Calculated properties

Formula & Space group & Case & Method & Calculated minimum direct band gap [eV] & experimental value \\
\hline
Cd1 Ga1 Sb1 Se1 & R3m, #160 & lattice parameters set to CdGaAsSe values & AM05 & 0.411 & - \\
Al3 As7 Ga2 Y2 & R3m, #160 & - & HSE06 & 1.549 & - \\
Ca1 Hg1 Se2 & R$\bar{3}$m, #166 & - & MGGAC & 2.102 & - \\
Lu1 Na1 Po2 & R$\bar{3}$m, #166 & - & HSE06 & 2.065 & - \\
anatase-type ZrO2 & I41/amd & +2.4% biaxial strain in the (110) plane & WC & 3.998 & unstrained ZrO2 (monoclinic, P21/c): smallest direct gap 5.3 eV (electron energy loss spectroscopy) \\
Bi1 F5 Ge1 & C2/c, #15 & lattice parameters set to SnBiF$_5$ values & LC-ωPBE & 9.029 & - \\
SnSi3 & P-4m2 & +3% uniaxial strain along [100] & revM11 & 4.500 & - \\
Cd1 K1 Na1 Se2 & I$\bar{4}$m2, #119 & lattice parameters set to KNaCdTe$_2$ values & DD-r²SCANH+SOC & 2.530 & - \\